DFT results

1. Sn2K2S5 (No. 15), neutral S vacancy defect (Vac_S) (site 3 of 3), 36-atom supercell: RS-DDH theoretical widest gap near the Fermi level 2.510 eV, theoretical gap between filled and empty levels 2.510 eV; vs measured: undoped Sn2K2S5 (monoclinic, C2/c): band gap = 2.36 eV
2. HfGe2SiO8 (No. 6): GW (G0W0@r2SCAN) theoretical widest gap near the Fermi level 4.031 eV, theoretical gap between filled and empty levels 4.031 eV
3. LiYMo3O8 (P3m1): HSE06 theoretical widest gap near the Fermi level 2.533 eV, theoretical gap between filled and empty levels 2.533 eV
4. V2InYO8 (No. 119), Ti at the vanadium position (Ti_V) (site 2 of 2), sublattice concentration 1/8: r²SCAN theoretical widest gap near the Fermi level 2.960 eV, theoretical gap between filled and empty levels 0.125 eV
5. alpha-PbO2-type germania (No. 60), Cu at the Ge position (Cu_Ge), sublattice concentration 1/8: GGA-PBEsol theoretical widest gap near the Fermi level 1.524 eV, theoretical gap between filled and empty levels 0.000 eV; vs measured: undoped GeO2 (rutile, P42/mnm): band gap = 4.6 eV (single crystal, spectroscopic ellipsometry)
6. AuLaS2 (No. 7): r2SCAN+D4 theoretical widest gap near the Fermi level 1.982 eV, theoretical gap between filled and empty levels 1.982 eV
7. Sr2OsH6 (Fm-3m): HSE06 theoretical widest gap near the Fermi level 3.679 eV, theoretical gap between filled and empty levels 3.679 eV
8. AlHg2AgSe4 (No. 121), In at the Hg position (In_Hg), sublattice concentration 1/8: r²SCAN theoretical widest gap near the Fermi level 0.410 eV, theoretical gap between filled and empty levels 0.000 eV
9. Ni5Ba6O15 (No. 155), As at the Ni position (As_Ni) (site 2 of 3), sublattice concentration 1/5: HSEsol (remark: doubtful) theoretical widest gap near the Fermi level 1.654 eV
10. thallium(I) orthoborate (No. 176): evGW@r2SCAN theoretical widest gap near the Fermi level 2.479 eV, theoretical gap between filled and empty levels 2.479 eV
11. gallium(III) selenide (No. 12), Pb at the Ga position (Pb_Ga) (4-fold site), sublattice concentration 1/12: HSE06+D3(BJ) theoretical widest gap near the Fermi level 1.806 eV, theoretical gap between filled and empty levels 0.000 eV; vs measured: undoped Ga2Se3 (phase not stated): band gap = 2.0 eV
12. ZnHg2Cd3S6 (No. 156), neutral Hg vacancy defect (Vac_Hg) (site 2 of 2), 48-atom supercell: HSE06 theoretical widest gap near the Fermi level 1.403 eV, theoretical gap between filled and empty levels 0.000 eV